orthorhombic FeCoNi (space group Amm2, orthorhombic); MACE-MPA-0 (machine-learned potential) (remark: without LO-TO splitting); maximum zone-center phonon frequency (no LO-TO splitting): 245 cm^-1
orthorhombic W<sub>5</sub>HfSi<sub>9</sub> (space group Fmm2, orthorhombic); PET-OMat-S (machine-learned potential) (remark: without LO-TO splitting); maximum zone-center phonon frequency (no LO-TO splitting): 403 cm^-1
orthorhombic ordered Ta<sub>0.5</sub>Nb<sub>0.5</sub>P (space group Imm2, orthorhombic), (010) in-plane biaxial strain of -2.4%; r²SCAN (remark: without LO-TO splitting); maximum zone-center phonon frequency (no LO-TO splitting): 415 cm^-1
orthorhombic CoNiB (space group Fmmm, orthorhombic); MACE-MPA-0 (machine-learned potential) (remark: without LO-TO splitting); maximum zone-center phonon frequency (no LO-TO splitting): 511 cm^-1
CuPt-type In<sub>0.5</sub>Ga<sub>0.5</sub>As, (0001) in-plane biaxial strain of -1%; PBE (remark: without LO-TO splitting); maximum zone-center phonon frequency (no LO-TO splitting): 236 cm^-1
cubic TiIn (space group Pm-3m, cubic), in the HfIn lattice; PBEsol (remark: without LO-TO splitting); maximum zone-center phonon frequency (no LO-TO splitting): 169 cm^-1
trigonal ordered Mg<sub>0.5</sub>Zn<sub>0.5</sub>Se (space group P3m1, trigonal); MACE-MPA-0 (machine-learned potential) (remark: without LO-TO splitting); maximum zone-center phonon frequency (no LO-TO splitting): 272 cm^-1
trigonal ordered Mg<sub>0.25</sub>Zn<sub>0.75</sub>O (space group P3m1, trigonal), (11-20) in-plane biaxial strain of -1.2%; PET-OMat-S (machine-learned potential) (remark: without LO-TO splitting); maximum zone-center phonon frequency (no LO-TO splitting): 579 cm^-1
rhombohedral Ti<sub>4</sub>NbN<sub>5</sub> (space group R-3m, rhombohedral); GFN1-xTB (tight binding) (remark: without LO-TO splitting); maximum zone-center phonon frequency (no LO-TO splitting): 474 cm^-1
rhombohedral AlBNAs (space group R3m, rhombohedral); PET-MAD-S 1.6 (machine-learned potential) (remark: without LO-TO splitting); maximum zone-center phonon frequency (no LO-TO splitting): 820 cm^-1
tetragonal HfSnO<sub>4</sub> (space group P-4m2, tetragonal); optB88-vdW (remark: without LO-TO splitting); maximum zone-center phonon frequency (no LO-TO splitting): 663 cm^-1
triclinic ordered Mg<sub>2</sub>ZrSn<sub>0.5</sub>Si<sub>0.5</sub>N<sub>4</sub> (space group P1, triclinic); SevenNet-0+D3(BJ) (machine-learned potential) (remark: without LO-TO splitting); maximum zone-center phonon frequency (no LO-TO splitting): 786 cm^-1
tetragonal Sr<sub>2</sub>PbTiO<sub>6</sub> (space group P4/mmm, tetragonal); SevenNet-0 (machine-learned potential) (remark: without LO-TO splitting); maximum zone-center phonon frequency (no LO-TO splitting): 723 cm^-1
Cu6CSe (space group P-6m2); PET-MAD-S 1.6 (machine-learned potential) (remark: without LO-TO splitting); maximum zone-center phonon frequency (no LO-TO splitting): 707 cm^-1
tetragonal Ge<sub>4</sub>C (space group I-4m2, tetragonal); PBEsol (remark: without LO-TO splitting); maximum zone-center phonon frequency (no LO-TO splitting): 538 cm^-1
trigonal Al<sub>2</sub>NP (space group P3m1, trigonal); PBEsol (remark: without LO-TO splitting); maximum zone-center phonon frequency (no LO-TO splitting): 645 cm^-1
trigonal ScInAlN<sub>3</sub> (space group P3m1, trigonal), (0001) in-plane biaxial strain of +1%, no out-of-plane cell relaxation; PBEsol (remark: without LO-TO splitting); maximum zone-center phonon frequency (no LO-TO splitting): 646 cm^-1
cubic ordered BaZr<sub>0.5</sub>Ti<sub>0.5</sub>O<sub>3</sub> (space group Fm-3m, cubic), under 2.5 GPa pressure; PBE (remark: without LO-TO splitting); maximum zone-center phonon frequency (no LO-TO splitting): 767 cm^-1
cubic TiSi (space group F-43m, cubic), under 12 GPa pressure; MACE-MPA-0 (machine-learned potential) (remark: without LO-TO splitting); maximum zone-center phonon frequency (no LO-TO splitting): 408 cm^-1
zinc-blende InN; GFN1-xTB (tight binding) (remark: without LO-TO splitting); maximum zone-center phonon frequency (no LO-TO splitting): 425 cm^-1; vs observed: InN (F-43m): highest zone-centre phonon = 457 cm⁻¹ (film, Raman scattering)
CrReS4 (space group P2/m); PET-OMat-S (machine-learned potential) (remark: without LO-TO splitting); maximum zone-center phonon frequency (no LO-TO splitting): 423 cm^-1
LiAuS (space group P63/mmc); BLYP (remark: without LO-TO splitting); maximum zone-center phonon frequency (no LO-TO splitting): 136 cm^-1
α-NiS (space group P63/mmc), +2.4% biaxial strain in the (0001) plane; PET-OMat-S (machine-learned potential) (remark: without LO-TO splitting); maximum zone-center phonon frequency (no LO-TO splitting): 266 cm^-1; vs observed: unstrained NiS (R3m): highest zone-centre phonon = 370 cm⁻¹ (Raman)
trigonal Ti<sub>4</sub>W<sub>2</sub>CN (space group P-3m1, trigonal); SevenNet-0 (machine-learned potential) (remark: without LO-TO splitting); maximum zone-center phonon frequency (no LO-TO splitting): 534 cm^-1